hexagonal In2AgCu (P-6m2)
functional: GGA-PBEsol
compression modulus: 80 GPa

HgSiNP (P3m1)
functional: GGA-PBE
compression modulus: 87 GPa

rhombohedral Ga5PAs4 (R3m)
functional: PET-OMat-S (machine-learned potential)
compression modulus: 63 GPa

In2GaAlS6 (P-6m2)
functional: SevenNet-0+D3(BJ) (machine-learned potential)
compression modulus: 77 GPa

trigonal Sn3BrI5 (P3m1), in the unit cell of Ge3BrI5
functional: rVV10
compression modulus: 34 GPa

orthorhombic WMo3S8 (Cmcm)
functional: rev-vdW-DF2
compression modulus: 63 GPa

monoclinic W3VSi8 (C2/m)
functional: PET-OMat-S (machine-learned potential)
compression modulus: 203 GPa

cubic PtIrSi (F-43m)
functional: SevenNet-l3i5 (machine-learned potential)
compression modulus: 233 GPa

orthorhombic HfV2Si6 (C222)
functional: PET-OMAD-S (machine-learned potential)
compression modulus: 160 GPa

Li3BiTe3 (R3c)
functional: PET-MAD-S 1.6+D3(BJ) (machine-learned potential)
compression modulus: 20 GPa

RuNi6Al (P4/mmm)
functional: SevenNet-0 (machine-learned potential)
compression modulus: 218 GPa

orthorhombic WMo6 (Fmmm)
functional: EAM (force field)
compression modulus: 272 GPa

tetragonal WNi (P4/mmm)
functional: GGA-PBEsol
compression modulus: 285 GPa

Ti3V3C2N4 (C2/m)
functional: PET-OMat-S (machine-learned potential)
compression modulus: 258 GPa

rhombohedral RbZn2BO3Br2 (R32)
functional: SevenNet-0 (machine-learned potential)
compression modulus: 27 GPa

cadmium telluride
functional: GGA-PBEsol
compression modulus: 42 GPa
expt.: bulk modulus 42 GPa (cubic ZnS type, mean cation polyhedral modulus, equals crystal's by symmetry)

Bi2Te3 (R-3m)
functional: PBE+D3(BJ)
compression modulus: 38 GPa
expt.: bulk modulus 32.5 GPa (alpha, rhombohedral tetradymite)

rhombohedral Li2VNbO6 (R3)
functional: PET-MAD-S 1.6 (machine-learned potential)
compression modulus: 103 GPa

rock-salt mercuric sulfide (Fm-3m)
functional: MACE-MPA-0 (machine-learned potential)
compression modulus: 69 GPa
expt.: HgS (cinnabar, P3121): bulk modulus 19.4 GPa (powder, compressibility data)

monoclinic Pd3PtGe2Si2 (Pm)
functional: MACE-MPA-0 (machine-learned potential)
compression modulus: 131 GPa

In2GaSb3 (P3m1)
functional: PET-OMAD-S (machine-learned potential)
compression modulus: 43 GPa

rhombohedral Li2NbAsO6 (R-3)
functional: SevenNet-l3i5 (machine-learned potential)
compression modulus: 164 GPa

orthorhombic Ge2N2O (Imm2)
functional: PBE+D3(BJ)
compression modulus: 70 GPa

aluminum nitride
functional: PET-MAD-S 1.6 (machine-learned potential)
compression modulus: 193 GPa
expt.: bulk modulus 209.5 GPa (wurtzite, derived from measured elastic constants)